Computed values

crystal  space group  case  method  remark  result  expt.
TiGa2 intermetallic  P6/mmm  -  DFT (PBEsol)  -  density 6.793 g/cm³; mean distance to the nearest neighbour 2.600 Å; lattice constant a 4.277 Å; lattice constant c 2.890 Å; mean distance from the Ga site to its 3 nearest neighbours 2.470 Å  -
diamond (C)  -  +0.8% (001) biaxial strain  RPBE  -  volume 6 Å³ per atom  unstrained C (Fd-3m): volume 5.67 Å³/atom (diffraction)
Cd3HgS4 (cadmium mercury sulfide)  Cm  -  DFT (PBEsol)  -  energy of formation -0.5 eV per atom  -
Ta3WC2 (tantalum tungsten carbide)  P3m1  -  PET-MAD-S 1.6 (machine-learned potential)  -  shear modulus (Hill average) 126.3 GPa; Young's modulus (Hill average) 327.1 GPa; elastic constant C11 447.3 GPa; elastic constant C12 158.0 GPa; elastic constant C13 177.9 GPa; elastic constant C33 474.1 GPa  -
half-Heusler LiZnP  -  -  DFT (PBEsol)  -  shear modulus (Hill average) 55.10 GPa; Young's modulus (Hill average) 131.1 GPa; elastic constant C11 135.2 GPa; elastic constant C12 38.18 GPa; elastic constant C44 60.00 GPa; Poisson's ratio (Hill average) 0.190  -
Li3Cu intermetallic  Pm-3m  -  DFT (PBE)  -  density of states within about 0.2 eV of the Fermi level 0.375 states/eV per atom; shear modulus (Hill average) 11.87 GPa; Young's modulus (Hill average) 31.02 GPa; elastic constant C11 34.11 GPa; elastic constant C12 22.99 GPa; elastic constant C44 19.61 GPa  -
LiBGeO4  I-4  +0.8% biaxial strain in the (001) plane  PET-OMat-S (machine-learned potential)  -  mean lattice thermal conductivity at 300 K 16.17 W/(m K); lattice thermal conductivity across the c axis at 300 K 16.20 W/(m K); lattice thermal conductivity along the c axis at 300 K 16.11 W/(m K); mean lattice thermal conductivity at 300 K with a single isotope of each element 16.78 W/(m K)  -
TaRuCo2 intermetallic  P4/mmm  -  SevenNet-l3i5 (machine-learned potential)  -  energy of formation -0.2 eV per atom  -
fcc Ca  Fm-3m  -4.5% biaxial strain in the (001) plane  r2SCAN meta-GGA  -  resistivity times mean free path, ρλ (in the basal plane) 12.86 10⁻¹⁶ Ω m²; resistivity times mean free path, ρλ (along c) 13.18 10⁻¹⁶ Ω m²; energy relative to the unstrained cell 12.82 meV/atom; mean in-plane stress, positive in tension -1.184 GPa  -
antiperovskite Ca3NSb  -  [001] axis strained uniaxially by +1.2%  DFT (PBEsol)  -  volume 22 Å³ per atom  unstrained Ca3NSb (Pm-3m): volume 22.87 Å³/atom (diffraction)
hexagonal close-packed Mg  -  -  r2SCAN meta-GGA  -  density of states within about 0.2 eV of the Fermi level 0.335 states/eV per atom; mean Fermi velocity 10.48 10⁵ m/s  -
ScAgSe2 (scandium silver selenide)  P-3m1  +1.5% (0001) biaxial strain  DFT (PBEsol)  -  hole mass (harmonic mean over directions) 0.235 m_e; energy relative to the unstrained cell 3.304 meV/atom; mean in-plane stress, positive in tension 1.711 GPa  -
ZB InP  -  -1.5% (001) biaxial strain  DFT (PBEsol)  -  volume 25 Å³ per atom  unstrained InP (F-43m): volume 25.27 Å³/atom (diffraction)
rock-salt SrTe  Fm-3m  -3% uniaxial strain along [001], other dimensions held  PW91  -  energy relative to the unstrained cell 9.496 meV/atom; uniaxial stress, positive in tension -2.772 GPa  -
KAgF4 (potassium silver fluoride)  I4/mcm  -  HSE06@PBE  -  theoretical band gap 3.9 eV  -
ScGaN2 (scandium gallium nitride)  P3m1  in the ScInN2 lattice  HSE06 hybrid DFT  -  theoretical smallest direct gap 2.486 eV  -
Pt2Al3 intermetallic  P-3m1  -  r2SCAN meta-GGA  -  volume 16 Å³ per atom  -
Al2BP3  I-4m2  +1% uniaxial strain along [100]  DFT-LDA  -  theoretical band gap 0.7 eV  -
Pt  Fm-3m  at 5 GPa  r2SCAN meta-GGA  -  volume 15 Å³ per atom  Pt (Fm-3m) at ambient pressure: volume 15.09 Å³/atom (diffraction)
ZnGeN2  R-3m  -3.6% biaxial (0001) strain at constant perpendicular cell length  PBE0@PBE  -  theoretical band gap 3.1 eV  unstrained ZnGeN2 (Pna21): band gap 3.2 eV (powder, diffuse reflectance at room temperature)
hexagonal TiB2  -  -  DFT (PBE)  -  density of states within about 0.4 eV of the Fermi level 0.135 states/eV per atom  -
ZnCu intermetallic  P6_3/mmc  -  DFT (PBEsol)  doubtful  mean Fermi velocity 9.786 10⁵ m/s  -
ThCr2Si2-type ScCo2Si2  -  -  LDA (VWN)  -  density of states within about 0.4 eV of the Fermi level 0.562 states/eV per atom  -
γ-TiAl  -  [110] axis strained uniaxially by -1%  DFT-LDA  -  density of states within about 0.2 eV of the Fermi level 0.886 states/eV per atom; mean Fermi velocity 3.798 10⁵ m/s; Drude plasma energy (mean over directions) 5.076 eV; resistivity times mean free path, ρλ (mean over directions) 8.313 10⁻¹⁶ Ω m²; energy relative to the unstrained cell 0.458 meV/atom; uniaxial stress, positive in tension -0.903 GPa  -
InGaN2 (indium gallium nitride)  R-3m  -3% biaxial (0001) strain at constant perpendicular cell length  r2SCAN meta-GGA  -  theoretical band gap 1.4 eV  In0.5Ga0.5N (alloy, wurtzite, P63mc): band gap 1.75 eV (film, 295 K, optical absorption)
GeSiC2  P-4m2  -2% (100) biaxial strain  DFT (PBEsol)  -  longitudinal speed of sound in a polycrystal 9.778 km/s; transverse speed of sound in a polycrystal 5.971 km/s; elastic Debye temperature 890.3 K  -
AuAgIn intermetallic  F-43m  -  PET-OMat-S (machine-learned potential)  without LO-TO splitting  top optical phonon 123 cm⁻¹  -
fluorite-type AuGa2  -  -  r2SCAN meta-GGA  -  volume 19 Å³ per atom  volume 18.57 Å³/atom (diffraction)
CaMoO4  I41/amd  on the lattice of CaCrO4  DFT (PBEsol)  -  mean electron mass 1.03 electron masses  -
GaBPSb  P3m1  +3% biaxial (0001) strain at constant perpendicular cell length  WC  -  theoretical band gap 0.4 eV  -
γ-CuBr  F-43m  -  r2SCAN meta-GGA  -  lattice constant a 5.657 Å; density 5.264 g/cm³; mean distance to the nearest neighbour 2.449 Å  a = 5.69 Å (γ, 298 K), density 5.05 g/cm³
Ge3Si  P-4m2  +1.5% (001) biaxial strain  Tersoff (force field)  -  volume 22 Å³ per atom  -